DFT results

Within r²SCAN, a (100)-oriented surface of PdAsP (P2$_1$3, No. 198) is found to have a r2SCAN molecular adsorption energy of H$_2$S of -0.48 eV.
Within r²SCAN, MnGaO3 (P-1) is found to have a K$_0$ of 145 GPa.
Within r²SCAN, Sc$_3$Hf$_2$N (R-3m, No. 166) is found to have a formation energy per atom of -0.7 eV/atom.
Within r²SCAN, Mo$_6$Ni$_{16}$Si$_7$ (Fm-3m, No. 225) is found to have an average volume per atom of 12 A^3/atom.
Within r²SCAN, Zn6Ba5Li5K6RbGeF36 (Cm) is found to have a formation energy ΔE$_{cp}$ relative to the most competing phases of 35 meV/atom.
Within r²SCAN, Hf5Ge3B (P63/mcm) is found to have a K$_0$ of 148 GPa.
Within r²SCAN, orthorhombic CaTiO$_3$ is found to have a formation energy per atom of -3.4 eV/atom. Measurements on it find a formation enthalpy of -397 kcal/mol (perovskite, 298 K).
LiGe10MoTe8Se4 (Cm) was studied in r²SCAN+rVV10, where its maximum local moment m$_{max}$ equals 2.06 μB, its magnetisation μ$_{0M}$ equals 0.00 T and its energy of the lowest non-ferromagnetic order relative to the ferromagnetic state equals -5 meV per magnetic atom.
Within r²SCAN+rVV10, LiHgZnInS$_4$ (I-4, No. 82) is found to have an average volume per atom of 22 A^3/atom.
LaRuSi (P4/nmm, No. 129) was studied in r²SCAN, where its average volume per atom equals 22 A^3/atom. As measured, it has a volume of 20.92 Å³/atom (diffraction).
HgZnGa$_3$As$_3$Se$_2$ (Cc, No. 9) was studied in r²SCAN, where its K$_0$ equals 64 GPa.
Within G0W0@r²SCAN (with r²SCAN's spin-orbit coupling added), PdSiSe3 (Pnnm) is found to have a smallest direct bandgap in single-shot GW (G₀W₀) with spin–orbit effects of 1.49 eV and a calculated minimum direct gap minus fundamental gap from G0W0 with spin-orbit coupling of 0.05 eV.